Computed values

[r2SCAN] RbLaIn2Cl6 [R3], biaxially strained by +1.6% in the (10-10) plane: c-axis lattice parameter = 19.48 Å, crystal density = 3.049 g/cm^3, mean NN distance = 2.886 Å, shortest La–X distance (X in the first shell) = 2.775 Å, longest La–neighbour distance in the first coordination sphere = 2.833 Å, strain perpendicular to the (10-10) plane = -2.140 %
[r2SCAN] In3Al2P4Sb [R3m], using the In3Al2As4Sb cell parameters (remark: without LO-TO splitting): highest-frequency Γ mode without LO–TO splitting = 401 cm^-1
[AM05] Sr2PdPtO6 [P312]: harmonic average of the effective mass of holes over crystal directions = 2.438 mₑ
[PET-OMAD-S (machine-learned potential)] InAl2Sb3 [I-4m2]: elastic stiffness c44 = 31.92 GPa, Poisson's ratio (Voigt–Reuss–Hill average) = 0.274, theoretical Vickers hardness (Hv, empirical model) = 3.774 GPa, longitudinal sound velocity vl (polycrystalline) = 4.090 km s⁻¹, vt (polycrystal) = 2.283 km s⁻¹, elastic-constant Debye temperature TD = 241.3 K
[r2SCAN+D3(BJ)] La2TeSeS [P2/m]: mean separation ⟨d⟩ between tellurium and its 3 closest neighbors = 3.094 Å, mean separation ⟨d⟩ between selenium and its 3 closest neighbors = 2.868 Å
[HSE06] In4AlN5 [Imm2]: calculated bandgap = 1.04 eV
[r2SCAN+D3(BJ)] 1T-tin diselenide: volume = 26.3 Å³ per atom; vs lab value: volume = 25.74 Å³/atom (diffraction)
[MACE-MPA-0 (machine-learned potential)] LaZn2GaAl [Imm2] (remark: without LO-TO splitting): highest-frequency Γ mode without LO–TO splitting = 249 cm^-1